Simulation summary

## cubic Y2O3 (#206)
GW (G0W0 from HSE06) results
calculated largest spacing between adjacent energy levels near the Fermi level: 6.080 eV
calculated energy of the lowest unoccupied state relative to the highest occupied state: 6.080 eV
measured: band gap 5.6 eV (approximate)

## Al2 Y3 Zn1(10-10) surface (#164), thickness t = 4.4 Å
r²SCAN results
electron work function: 3.2 eV

## Ag1 Fe1 S2 (#122), neutral S vacancy, simulation box of 40 atoms
PBE0 results
calculated largest spacing between adjacent energy levels near the Fermi level: 2.196 eV
calculated energy of the lowest unoccupied state relative to the highest occupied state: 2.196 eV
total magnetic moment per cell: 0.000 μ_B
maximum site-projected spin moment: 3.787 μ_B
measured: Ag1 Fe1 S2 (I-42d): band gap 0.88 eV (nanostructure, optical measurements on nanowire ensembles)

## Cr2 Hf2 N5 Ti1 (#166), neutral antisite Cr on the Ti sublattice, 40-atom simulation cell, with respect to the elemental phases
PBEsol results
formation energy E_f: 2.9 eV